Task: estimate the r²SCAN+U result for rhombohedral MnFeInO₄ [R3m].
Answer: enthalpy of formation -1.86 eV/atom

Q: What does DFT (r2SCAN) give for tetragonal LaAu₂Al₂ [I4/mmm]?
A: The ρ_calc is 9.27 g/cm³, the cohesive energy of the solid is 4.42 eV/atom and the electronic density of states at the Fermi level N(EF) is 0.465 per eV per atom.

Task: estimate the hybrid DFT (HSE06) result for tetragonal CsCuMoSe₄ [I-4].
Answer: calculated electronic band gap 1.72 eV

Q: What does DFT-PBE give for orthorhombic K₂TiTe₃ [Cmc2₁]?
A: The ρ_calc is 3.64 g/cm³ and the cohesive energy of the solid is 3.28 eV/atom.

Task: estimate the DFT (r2SCAN) result for cubic U₂ON [Fm-3m] (non-spin-polarized).
Answer: V/N 13.3 Å³/atom

Task: estimate the derived from r²SCAN and from AFQMC on cohesion (with the RPA's size correction) result for monoclinic BeCN₂ [P2₁/c].
Answer: E_coh/V (AFQMC) 0.764 eV/Å³

Task: estimate the DFT (r2SCAN) result for tetragonal UPt₂Si₂ [P4/nmm].
Answer: V/N 17.5 Å³/atom
Experiment gives it a volume of 17.07 Å³/atom (diffraction).

Task: estimate the DFT (r2SCAN) result for orthorhombic MgIr₅B₄ [Immm].
Answer: V/N 12.1 Å³/atom

Task: estimate the hybrid DFT (HSE06) result for tetragonal CsAu₂P [P4/nmm].
Answer: calculated direct band gap 0.81 eV

Q: What does DFT (r2SCAN) give for trigonal BaGaSiH [P-3m1]?
A: The energy above the convex hull of competing phases is 11 meV/atom.

Q: What does hybrid DFT (HSE06) give for rhombohedral U₃N₄S [R-3m]?
A: The V/N is 15.1 Å³/atom.

Q: What does r²SCAN+rVV10 give for rhombohedral AgYCdTe₃ [R3m]?
A: The enthalpy of formation is -0.86 eV/atom.